DFT results

| compound | space group | system | expt. | functional | remark | volume [Å³/atom] |
|---|---|---|---|---|---|---|
| Ag1 Al1 | P213, no. 198 | - | Ag1 Al1 (R-3m): volume = 17.18 Å³/atom (diffraction) | optB86b-vdW | - | 16.7 |
| In1 N2 Sc1 | P-4m2, no. 115 | -2% biaxial strain in the (001) plane | - | LDA | - | 14.3 |
| Al1 Ga1 N2 | R3m, no. 160 | - | - | PBE | - | 11.3 |
| Li (lithium) | Fm-3m, no. 225 | - | volume = 21.35 Å³/atom (diffraction) | r2SCAN+D4 | - | 20.9 |
| Ag1 Cu1 Sn3 | P3m1, no. 156 | - | - | r2SCAN | - | 22.9 |
| Cd1 Hg1 Te2 | P3m1, no. 156 | - | - | Stillinger-Weber (force field) | - | 33.8 |
| Al (aluminum) | I41/amd, no. 141 | - | Al (Fm-3m): volume = 16.41 Å³/atom (diffraction) | PBEsol | - | 18.8 |
| α-calcium | - | - | volume = 43.63 Å³/atom (299 K, diffraction) | PBE | - | 42.2 |
| MoSi2-type Ti2Pd | I4/mmm | - | volume = 16.00 Å³/atom (diffraction) | MEAM (force field) | doubtful: it relaxed to a cell whose proportions differ from the given one's by over 8% | 16.1 |
| Al2 As1 P1 | P-4m2, no. 115 | +1% biaxial strain in the (001) plane | - | GFN1-xTB (tight binding) | - | 21.6 |
| Ti3AlC | Pm-3m | - | - | r2SCAN | - | 14.5 |
| rock-salt AgCl | Fm-3m | - | volume = 21.33 Å³/atom (diffraction) | LDA | - | 19.2 |
| zinc-blende cadmium telluride | - | +1.6% uniaxial strain along [110] | unstrained CdTe (F-43m): volume = 34.01 Å³/atom (diffraction) | PBEsol | - | 34.4 |
| zinc-blende ZnTe | - | +0.5% biaxial strain in the (001) plane | unstrained ZnTe (F-43m): volume = 28.08 Å³/atom (diffraction) | LAK | - | 30.2 |
| Ag1 In3 | P-6m2, no. 187 | - | - | optB88-vdW | - | 25.1 |
| beta-MoB2 | R-3m | +0.5% biaxial strain in the (0001) plane | unstrained MoB2 (P6/mmm): volume = 8.36 Å³/atom (diffraction) | PET-OMat-S (machine-learned potential) | - | 9.3 |